DFT results

Q: What does r2SCAN give for CuCN [P63mc, No. 186]?
A: The mass per unit volume is 4.20 g cm⁻³, the signed distance to the hull of all other phases (positive above) is 430 meV per atom and the energy of cohesion is 5.01 eV/atom.
Experiment gives CuCN (phase not stated) a density of 2.91 g/cm³.

Q: What does r2SCAN give for CaMg4GeSb2 [R-3m]?
A: The E_f is -0.68 eV/atom.

Task: estimate the r2SCAN result for RbCoBr3 [P63/mmc, No. 194].
Answer: maximum on-site magnetic moment 2.58 μ_B, volume magnetization μ_0M 0.00 T and lowest energy among non-FM spin configurations, referenced to FM -55 meV per magnetic atom
As measured, it has an ordered moment of 3.4 μB (for Co, 4.4 K).

Task: estimate the r2SCAN result for CsAuHg [P63/mmc, No. 194].
Answer: mass per unit volume 8.23 g cm⁻³, energy of cohesion 1.84 eV/atom and total DOS at the Fermi energy 0.242 per eV per atom

Task: estimate the HSE06 result for Na3Lu5Au2O10 [R-3m, No. 166].
Answer: calculated electronic band gap 3.69 eV

Task: estimate the r2SCAN result for hexagonal Ni3Sn.
Answer: mass per unit volume 9.77 g cm⁻³, signed distance to the hull of all other phases (positive above) 8 meV per atom, energy of cohesion 4.43 eV/atom and total DOS at the Fermi energy 0.51 per eV per atom

Task: estimate the rev-vdW-DF2 result for Cu5Te2 [R-3m, No. 166].
Answer: volume 17.9 A^3/atom

Q: What does r2SCAN give for UCo [I213, No. 199]?
A: The bulk modulus B_0 is 211 GPa.

Task: estimate the r2SCAN+rVV10 result for α-LiAlO2 [R-3m].
Answer: volume 7.9 A^3/atom
In the lab, LiAlO2 (P41212) shows a volume of 10.52 Å³/atom (diffraction).

Q: What does r2SCAN+rVV10 give for Na3I2Cl [P-3m1, No. 164]?
A: The magnetic moment per atom is 0.00 μ_B/atom.

Task: estimate the r2SCAN result for Cr3ReB2 [Pmc21, No. 26].
Answer: E_f -0.26 eV/atom

Q: What does r2SCAN give for Sr4NiCo2O9 [Cm, No. 8]?
A: The maximum on-site magnetic moment is 2.78 μ_B, the volume magnetization μ_0M is 0.00 T and the lowest energy among non-FM spin configurations, referenced to FM is -3 meV per magnetic atom.

Q: What does r2SCAN give for NiBe7B2 [I4/mmm, No. 139]?
A: The magnetic moment per atom is 0.00 μ_B/atom.

Q: What does r2SCAN give for ThTaN3 [Pnma, No. 62]?
A: The volume is 13.1 A^3/atom.

Task: estimate the r2SCAN+rVV10 result for CsMgCl3 [P63/mmc, No. 194].
Answer: mass per unit volume 3.19 g cm⁻³, signed distance to the hull of all other phases (positive above) -26 meV per atom and energy of cohesion 3.66 eV/atom
When it is measured, the density is 3.07 g/cm³ (hexagonal, CsNiCl3 type, single crystal, directly measured density).

Task: estimate the PBE result for MnUO4 [Imma, No. 74].
Answer: mass per unit volume 7.59 g cm⁻³, signed distance to the hull of all other phases (positive above) 24 meV per atom, energy of cohesion 6.32 eV/atom and total DOS at the Fermi energy 0.20 per eV per atom
In the lab, it shows a density of 7.38 g/cm³ (directly measured, about 2% below X-ray density).

Q: What does r2SCAN give for Co2FeGa [Fm-3m, No. 225]?
A: The mass per unit volume is 8.86 g cm⁻³, the signed distance to the hull of all other phases (positive above) is -14 meV per atom, the energy of cohesion is 4.49 eV/atom and the total DOS at the Fermi energy is 0.34 per eV per atom.

Q: What does r2SCAN+U give for CoAl2F9 [P-3m1, No. 164] (remark: the magnetic order is undecided)?
A: The maximum on-site magnetic moment is 3.20 μ_B, the volume magnetization μ_0M is 0.00 T and the lowest energy among non-FM spin configurations, referenced to FM is -3 meV per magnetic atom.

Task: estimate the r2SCAN+rVV10 result for Cs2Zn3TeS3 [Cm, No. 8].
Answer: volume 27.4 A^3/atom

Q: What does r2SCAN+rVV10 give for Na2PdBr5 [P1, No. 1]?
A: The mass per unit volume is 4.14 g cm⁻³, the signed distance to the hull of all other phases (positive above) is 50 meV per atom and the energy of cohesion is 2.79 eV/atom.

Q: What does r2SCAN give for Sc2Pt3Zn [P4/mmm, No. 123]?
A: The calculated electronic band gap is 0.00 eV.

Task: estimate the HSE06 result for RbAuSe2 [Pmmm, No. 47].
Answer: volume 32.8 A^3/atom

Q: What does a fit to the RPA's screening (on r2SCAN's bands) give for scheelite-type NaIO4?
A: The inverse range of the dielectric screening is 1.35 Å⁻¹.

Task: estimate the PBE result for CaSc4Si3 [Cmcm, No. 63].
Answer: mass per unit volume 3.01 g cm⁻³, signed distance to the hull of all other phases (positive above) 67 meV per atom, energy of cohesion 4.66 eV/atom and total DOS at the Fermi energy 0.80 per eV per atom